Calculated properties

α-CdSO4 (Pmn21), +3% biaxial strain in the (100) plane by PBE → cell length a 6.443 Å, b-axis length 5.003 Å, unit-cell edge length c 5.034 Å, crystal density 4.267 g/cm³, average nearest-neighbor distance 1.621 Å, shortest S–X distance (X in the first shell) 1.474 Å [experimental value: CdSO4 (Pmn21): a = 6.558, b = 4.698, c = 4.719 Å (diffraction, on the paper's own axes); unstrained CdSO4 (orthorhombic, Pmn21): density 4.69 g/cm³ (298 K)]
trigonal W2HfN3 (P-3m1) by MACE-MPA-0 (machine-learned potential) (remark: doubtful: it relaxed to a cell whose proportions differ from the given one's by over 8%) → elastic stiffness c44 46.82 GPa, Poisson's ratio (Voigt–Reuss–Hill average) 0.427, v_L (polycrystal) 4.191 km/s, transverse sound velocity v_t of the polycrystalline aggregate 1.496 km/s, Debye temperature derived from elastic moduli 227.8 K
B2 CoAl by PW91 (remark: doubtful) → average v_F 2.931 10⁵ m/s
TiSi5N8 (I-4) by LDA → static dielectric constant ε_0 11.3
orthorhombic VSe (Cmcm) by PBE+D3(BJ)-ATM → magnetic moment 0.00 Bohr magnetons per atom
monoclinic Au2Ni4Si7 (C2/m) by PBE → magnetic moment 0.00 Bohr magnetons per atom
rhombohedral Sb2Te3 (R-3m), (0001)-plane biaxial strain: +1.5% by PBE+D3(BJ) → out-of-plane strain ε_⊥ for the (0001) orientation -1.599 %
theta-CuGa2 (P4/mmm), -2.25% biaxial strain in the (001) plane, other dimensions held by PW91 → density of states within about 0.2 eV of the Fermi energy 0.248 states/eV per atom, average v_F 10.99 10⁵ m/s
ZrTiN2 (P4/mmm), -1.6% biaxial strain in the (001) plane by PBEsol → lowest optical-branch frequency at the BZ center (negative for an imaginary mode) 232.1 cm⁻¹
orthorhombic ordered Pd2Ge0.75Si0.25 (Pmm2), P = 4 GPa by r2SCAN → cell volume per atom 14.5 Å3/atom
MgHgSe2 (Pm), +0.5% biaxial strain in the (001) plane by PBE+D3(BJ) → computed E_gap 0.50 eV
tetragonal PtCoFe2 (P4mm) by revTPSS → computed E_gap 0.00 eV
trigonal Sn6C5Ge (P3m1) by LDA → cell volume per atom 17.2 Å3/atom
Mg3ZnO4 (Cmmm) by PW91 → computed E_gap 3.46 eV
trigonal ordered Cd0.25Hg0.25Zn0.5S (P3m1) by r2SCAN → cell volume per atom 22.5 Å3/atom
cubic FeLaO3 (Pm-3m) by PBE → density of states within about 0.2 eV of the Fermi energy 0.445 states/eV per atom, spin polarisation near the Fermi level -56.05 %, maximum atom-resolved spin moment 2.742 μ_B [experimental value: FeLaO3 (Pnma): ordered moment 4 μB (for Fe, 290 K, neutron powder diffraction)]
Mo4S3Se2Te3 (Pm), +1% biaxial strain in the (001) plane by LDA → hole effective mass (harmonic mean over directions) 1.111 m₀
monoclinic Pt2SnTiS8 (C2/m), (001)-plane biaxial strain: +3.6% by PBE → cell length a 12.30 Å, b-axis length 7.470 Å, unit-cell edge length c 7.237 Å, crystal density 4.942 g/cm³, average nearest-neighbor distance 2.444 Å, shortest Pt–X distance (X in the first shell) 2.417 Å
monoclinic BiIn3Ag3Sb (Pm) by LAK → density of states within about 0.2 eV of the Fermi energy 0.402 states/eV per atom
Y2HfTiO7 (Cm) by LAK → computed minimum vertical band gap 4.984 eV
trigonal AgLiB2Si2 (P-3m1) by PBE → cell volume per atom 13.6 Å3/atom
tetragonal Nb2CN (P4/mmm) by PBEsol → cell volume per atom 10.7 Å3/atom
orthorhombic ordered NaTa0.5Nb0.5O3 (Pmm2) by LAK → computed minimum vertical band gap 2.903 eV
HfMo2 (Fd-3m) by r2SCAN → cell length a 7.545 Å, crystal density 11.46 g/cm³, average nearest-neighbor distance 2.821 Å, shortest Hf–X distance (X in the first shell) 3.128 Å, longest Hf bond length in the first coordination shell 3.267 Å [experimental value: a = 7.55 Å (diffraction); HfMo2 (phase not stated): density 11.5 g/cm³ (approximate)]
hexagonal SnZnN2 (P-6m2) by r²SCAN+D3(BJ) → average v_F 2.898 10⁵ m/s
YCo5 (P6/mmm) by PBE → density of states within about 0.2 eV of the Fermi energy 1.593 states/eV per atom, spin polarisation near the Fermi level -79.23 %, maximum atom-resolved spin moment 1.523 μ_B [experimental value: ordered moment 1.74 μB (CaCu5 type, for Co, neutron diffraction)]
monoclinic ordered LiTa0.5Nb0.5O3 (C2), under uniaxial strain of -1% in the [001] direction by SevenNet-l3i5 (machine-learned potential) → cell volume per atom 12.5 Å3/atom
cubic CaH2 (Fm-3m) by PBEsol → computed E_gap 0.00 eV
cubic ordered KTa0.5Nb0.5O3 (Fm-3m) by GW (G0W0 from PBE) → computed E_gap 2.72 eV [experimental value: KTa0.5Nb0.5O3 (alloy): band gap 3.6 eV]
orthorhombic LiAgS (Cmcm) by PBEsol → hole effective mass (harmonic mean over directions) 1.144 m₀, VRH shear modulus G 7.83 GPa, polycrystalline Young's modulus (Hill) 21.09 GPa, Poisson's ratio (Voigt–Reuss–Hill average) 0.347, v_L (polycrystal) 2.751 km/s
rhombohedral Au5As (R32) by PBE (remark: doubtful: it includes the strain energy of another functional's geometry) → formation energy per atom 0.11 eV/atom
trigonal Sn2NbS5Se (P3m1) by r²SCAN+D3(BJ) → cell volume per atom 22.3 Å3/atom